Computed values

With DD-r2SCANH+SOC, we obtain for BiInF6 (space group R-3) a calculated band gap of 7.6 eV. With DFT-r2SCAN, we obtain for CdZn3Te3Se (space group Pmm2) (remark: doubtful) a hole mass (harmonic mean over directions) of 0.494 m_e. With GW (G0W0@HSE06), we obtain for Ge1 In1 S3 (space group P-31m) a calculated smallest direct gap of 3.064 eV. In experiments on Sn1 Zr3 (Pm-3n), the volume is 22.31 Å³/atom (diffraction). Calculations on Sn1 Zr3 (space group P6_3/mmc) with DFT-PBEsol yield a volume of 22 Å³ per atom. Calculations on Co1 La1 Si3 (space group Fmm2) with DFT-HSE06 yield a density of states within about 0.4 eV of the Fermi level of 0.267 states/eV per atom and a highest zone-centre vibration of the computed cell of 373.5 cm⁻¹. With DFT-PBEsol, we obtain for Mg1 S6 Sr5 (space group C2/m) (+2.4% strain along [010], no Poisson relaxation) a lowest optical phonon at the zone centre (negative if imaginary) of 80.65 cm⁻¹. Calculations on Ir1 Ta1 (space group I4_1/amd) with DFT-r2SCAN yield a resistivity at 300 K of 27 μΩ cm. Calculations on Ag1 As1 Li2 S4 (space group I-42m) (+3% equibiaxial strain in (100)) with DFT-r2SCAN yield an energy relative to the unstrained cell of 4.676 meV/atom and a mean in-plane stress, positive in tension of 1.190 GPa.